First-principles data

Q: What does r2SCAN give for gold replacing titanium in cubic SrTiO₃ (12.5% Au) (remark: doubtful)?
A: The cell spin magnetic moment is 0.407 Bohr magnetons and the maximum site-projected spin moment is 0.195 Bohr magnetons.

Task: estimate the HSE06 result for monoclinic Co2 Ge2 Ti1 Zr1 (Cm, monoclinic).
Answer: computed band gap 0.0 eV

Q: What does HSE06 give for the (010) surface of Ta10Nb3 (P-1) (10.8 Å film)?
A: The vacuum work function is 3.9 eV.

Task: estimate the rev-vdW-DF2 result for hexagonal Ca1 Ge1 Pt1 (P-62m, hexagonal) (remark: doubtful: it includes the strain energy of another functional's geometry).
Answer: E_f -0.8 eV/atom

Task: estimate the AM05 result for iron replacing germanium in tetragonal Ge1 O8 Zr3 (I-42m, tetragonal) (1 in 4).
Answer: cell spin magnetic moment 4 Bohr magnetons and maximum site-projected spin moment 3.089 Bohr magnetons

Task: estimate the optB88-vdW result for a neutral In vacancy (site 2 of 6) in In6AlSb7 (P1) (28-atom cell, from the pure elements) (remark: doubtful).
Answer: defect formation enthalpy ΔHf 2.1 eV

Task: estimate the PBEsol result for tetragonal Au1 Ge1 La1 Zn2(100) surface (I4mm, tetragonal) (4.2 Å film).
Answer: vacuum work function 4.0 eV

Task: estimate the SCAN result for rhombohedral Ge1 Si5(0001) surface (R32, rhombohedral) (12.7 Å film, hydrogen-capped).
Answer: VBM depth below vacuum 4.7 eV

Task: estimate the HSE06 result for tetragonal Mg3 Ni4 Ti1 (P4/mmm, tetragonal) (remark: doubtful: it includes the strain energy of another functional's geometry).
Answer: E_f -0.2 eV/atom

Task: estimate the N12 result for monoclinic C4 Nb2 Ti3(001) surface (C2/m, monoclinic) (13.1 Å film) (remark: doubtful: it includes the strain energy of another functional's geometry).
Answer: surface energy γ 2.6 J m⁻²

Task: estimate the HISS result for the (10-10) surface of Cu3Sn (P63/mmc) (9.5 Å film) (remark: doubtful).
Answer: average DOS within approximately ±0.2 eV of the Fermi level 0.297 states/eV per atom

Task: estimate the r2SCAN result for tetragonal Ca1 In2 Pd4 (P4₂/mnm, tetragonal).
Answer: average DOS within approximately ±0.4 eV of the Fermi level 0.441 states/eV per atom

Task: estimate the r2SCAN result for orthorhombic Be8 Hf3 Zr1 (Fmmm, orthorhombic).
Answer: mean nearest-neighbour (NN) distance of zirconium for a coordination number of 12 2.716 Å

Task: estimate the PBEsol result for CrB-type NbB(100) surface (Cmcm, orthorhombic) (8.2 Å film).
Answer: vacuum work function 4.0 eV
Measurements on NbB (Cmcm) find a work function of 3.61 eV (298 K).

Task: estimate the PBEsol result for tetragonal Ga1 Ir2 Nb2 Sb1 (I-42d, tetragonal).
Answer: C44 84.34 GPa, ω_max(Γ) of the simulation cell 255.7 cm^-1, νH 0.328, vL (polycrystal) 5.092 km/s, speed of sound (shear waves, polycrystal) 2.575 km/s and Debye temperature from elastic wave velocities 324.1 K

Task: estimate the PBEsol result for tetragonal Cu1 Fe2 Hf3(110) surface (P4/mmm, tetragonal) (8.7 Å film).
Answer: average DOS within approximately ±0.2 eV of the Fermi level 0.801 states/eV per atom

Q: What does PBEsol give for CaMgTi4O8 (Amm2)?
A: The speed of sound (shear waves, polycrystal) is 4.478 km/s and the Debye temperature from elastic wave velocities is 689.6 K.

Task: estimate the r2SCAN result for monoclinic Hf1 O8 Sn3 (P2, monoclinic).
Answer: electron effective mass 0.30 m_0

Task: estimate the PBEsol result for osmium replacing iron in tetragonal Fe1 Ga2 Mn1 Pt4 (P4/mmm, tetragonal) (1 in 4).
Answer: average DOS within approximately ±0.4 eV of the Fermi level 0.631 states/eV per atom, spin polarization near the Fermi level -33.38 %, cell spin magnetic moment 26.98 Bohr magnetons and maximum site-projected spin moment 3.696 Bohr magnetons

Task: estimate the r2SCAN result for tetragonal Bi1 Ca2 Pb2 S1 Sb1 (I4mm, tetragonal).
Answer: E_f -0.8 eV/atom

Task: estimate the r2SCAN+SOC result for a neutral Mg vacancy (next to 3 Ag, 1 Ga and 10 Mg) in Mg6Ag2Ga (P-3m1) (36-atom cell, from the pure elements) (remark: doubtful: it includes the strain energy of another functional's geometry).
Answer: defect formation enthalpy ΔHf 0.4 eV

Task: estimate the r2SCAN result for tetragonal As3 Au5 Ba2 (P-4m2, tetragonal).
Answer: lattice parameter along the a axis 4.975 Å, c-axis lattice parameter 9.730 Å, theoretical density 10.23 g/cm³, mean NN distance 2.801 Å and mean nearest-neighbour (NN) distance of arsenic for a coordination number of 4 2.652 Å

Task: estimate the PBEsol result for arsenic replacing silicon in rhombohedral Rh3 Si1 Zr2 (R-3m, rhombohedral) (1 in 4).
Answer: average DOS within approximately ±0.4 eV of the Fermi level 0.722 states/eV per atom

Task: estimate the AM05 result for Bi substituting for Mg in wolframite-type MgWO4 (P2/c) (1 in 4).
Answer: computed width of the largest electronic gap close to EF 2.373 eV and computed gap between the highest occupied and lowest unoccupied levels 0.000 eV
In experiments on undoped MgWO4 (wolframite, monoclinic, P2/c), the band gap is 4.06 eV.

Q: What does r2SCAN give for tetragonal Ba1 Sr3 Zn2(110) surface (P4mm, tetragonal) (5.5 Å film)?
A: The surface energy γ is 0.4 J m⁻².

Q: What does HSE06@PBE give for rutile HfO₂(001) surface (4.8 Å film)?
A: The computed Eg (direct) is 4.114 eV.
Experimentally, bulk HfO2 (monoclinic, P21/c) has a smallest direct gap of 5.61 eV (powder, 300 K, diffuse reflectance).

Q: What does PBEsol give for neutral antisite gallium on the vanadium sublattice (site 1 of 2) in orthorhombic Ga6 Hf1 V6 (Immm, orthorhombic) (26-atom cell) (remark: doubtful: it relaxed to a cell whose proportions differ from the given one's by over 8%)?
A: The average DOS within approximately ±0.4 eV of the Fermi level is 0.764 states/eV per atom.

Q: What does PBEsol give for iron replacing tantalum (site 1 of 2) in 6R-TaS₂ (1 in 8)?
A: The average DOS within approximately ±0.4 eV of the Fermi level is 0.441 states/eV per atom.

Q: What does PET-MAD-S 1.6 (machine-learned potential) give for monoclinic As2 Cu2 Li1 Na3 (Pm, monoclinic)?
A: The atomic volume is 20 Å³/atom.

Q: What does HSE06 give for gold replacing iridium (site 1 of 3) in tetragonal Ge3 Ir4 La2 Ni1 (P-4m2, tetragonal) (1 in 12)?
A: The average DOS within approximately ±0.4 eV of the Fermi level is 0.476 states/eV per atom.

Q: What does PBEsol give for the (100) surface of Ag4Zn5 (I4/mmm) (12.4 Å film)?
A: The surface energy γ is 1.2 J m⁻².

Q: What does TM give for the (100) surface of TiIr2 (Cmmm) (7.7 Å film)?
A: The surface energy γ is 3.5 J m⁻².